Computed values

[GGA-PBEsol] Zr3Ti4N7 (Immm), -1% biaxial strain in the (100) plane: density of states within about 0.4 eV of the Fermi energy = 0.379 states/eV per atom
[GGA-PBE] SrCaCo2O4 (I4/mmm): ρ_calc = 5.108 g/cm3, ⟨dNN⟩ = 2.081 Å, lattice parameter a = 5.424 Å, unit-cell edge length c = 6.840 Å, mean bond length between the Co site and its 4 nearest neighbours = 1.918 Å
[PET-OMat-S (machine-learned potential)] Mn2Se3 (R-3): min. optical phonon freq. at Γ (imag. as negative) = 68.91 cm-1
[PET-MAD-S 1.6 (machine-learned potential)] 2H-AlN: Voigt–Reuss–Hill shear modulus = 126.8 GPa, aggregate Young's modulus Y (VRH) = 311.9 GPa, elastic constant C11 = 379.3 GPa, elastic constant C12 = 117.9 GPa, elastic constant C13 = 96.55 GPa, elastic constant C33 = 358.0 GPa [experiment: shear modulus 127 GPa (ceramic), Young's modulus 340 GPa (ceramic, 98% AlN), C11 410 GPa (wurtzite, 300 K), C12 148.5 GPa (single crystal, 300 K), C13 100 GPa, C33 390 GPa (wurtzite, 300 K)]
[vdW-DF-cx] HfW3C2 (P6_3/mmc): min. optical phonon freq. at Γ (imag. as negative) = 10.23 cm-1
[GGA-PBE] Nb4CN3 (R-3m), +3% shear strain between [0001] and [1-100]: density of states within about 0.2 eV of the Fermi energy = 0.421 states/eV per atom
[PET-MAD-S 1.6 (machine-learned potential)] ordered Ge0.9Si0.1 (I-4m2), +1.2% shear strain between [001] and [100]: strain energy = 0.458 meV/atom, tangential stress = 0.545 GPa
[r²SCAN] NbMoTe4, ultrathin sheet, +1% biaxial strain in its plane: work function = 5.0 eV
[PET-OMat-S (machine-learned potential)] ordered Zr0.8Ti0.2N (C2/m): K0 = 233 GPa
[GGA-PBEsol] A-La2O3, -3% biaxial strain in the (0001) plane: εs = 24 [experiment: unstrained La2O3 (P-3m1): static permittivity 30 (approximate)]
[PET-OMAD-S+D3(BJ) (machine-learned potential)] S (P3_221), -0.75% biaxial strain in the (0001) plane: min. optical phonon freq. at Γ (imag. as negative) = 37.79 cm-1
[MEAM (force field)] Co2Ni5 (Immm): Voigt–Reuss–Hill shear modulus = 89.88 GPa, aggregate Young's modulus Y (VRH) = 234.0 GPa, Poisson's ratio (Hill) = 0.302, longitudinal sound velocity vl (polycrystalline) = 5.965 km/s, polycrystalline transverse sound velocity = 3.179 km/s, Debye temperature derived from elastic moduli = 475.9 K
[MACE-MPA-0 (machine-learned potential)] In2MgPb (P6_3/mmc) (remark: without LO-TO splitting): highest optical phonon frequency at Γ = 183 cm-1
[GGA-PBEsol] NbS2, ultrathin sheet, +1% biaxial strain in its plane: min. optical phonon freq. at Γ (imag. as negative) = 211.5 cm-1
[GGA-PBE] LiAg2Ge (Fm-3m): volume per atom = 17 Å^3/atom [experiment: volume 15.82 Å³/atom (diffraction)]
[EAM (force field)] CoPtPd2Ni4 (P4mm): K0 = 188 GPa
[LDA] WSn3S7Se (P3m1): density of states within about 0.4 eV of the Fermi energy = 0.215 states/eV per atom
[PET-OMAD-S (machine-learned potential)] AgCuAl6 (P4/mmm): min. optical phonon freq. at Γ (imag. as negative) = 74.89 cm-1
[GGA-PBE] NbMoRuCo (Pmmm): density of states within about 0.2 eV of the Fermi energy = 1.100 states/eV per atom, Fermi velocity averaged over the Fermi surface = 4.296 10⁵ m/s
[PBE+U] Na2MnV2O7 (P-42_1m): volume per atom = 16 Å^3/atom
[GGA-PBEsol] MgCu7S6Se2 (P3m1): enthalpy of formation = -0.3 eV per atom
[GGA-PBE] Cd3S2Se (P3m1), -1.5% biaxial strain in the (0001) plane: volume per atom = 27 Å^3/atom
[GW (G0W0@PBE)] 1T-HfSe2 (P-3m1): computed Eg (direct) = 2.143 eV [experiment: smallest direct gap 2.02 eV (1T, reflectivity)]
[WC] beta-AgI: computed Eg (direct) = 1.218 eV [experiment: band gap 2.8 eV]
[r2SCAN+rVV10] ordered PbZr0.5Ti0.5O3 (P4/mmm) (remark: doubtful: it includes the strain energy of another functional's geometry): enthalpy of formation = -2.7 eV per atom
[LDA] layered α-LiAlO2, -2.4% biaxial strain in the (0001) plane: orientationally averaged electronic relative permittivity εr,∞ = 3.083, long-wavelength index of refraction (isotropic average) = 1.756, ne − no = -0.034 [experiment: unstrained LiAlO2 (phase not stated): refractive index 1.606 (at 589 nm, along c)]
[PBE+rVV10L] SnSi5 (P3m1) (remark: without LO-TO splitting): highest optical phonon frequency at Γ = 479 cm-1
[SCAN] TaNb2C3 (R32), +3% uniaxial strain along [0001]: computed bandgap energy = 0.0 eV
[PET-MAD-S 1.6 (machine-learned potential)] ordered Ge0.5Si2.5N4 (Pm): volume per atom = 11 Å^3/atom
[r²SCAN] Cs2AuScI6 (P4/mmm): volume per atom = 42 Å^3/atom
[GGA-PBE] FePt2Ni (P4/mmm) (remark: not the ground state): enthalpy of formation = -0.2 eV per atom
[GGA-PBEsol] InGa2N2Sb (Imm2): density of states within about 0.2 eV of the Fermi energy = 0.184 states/eV per atom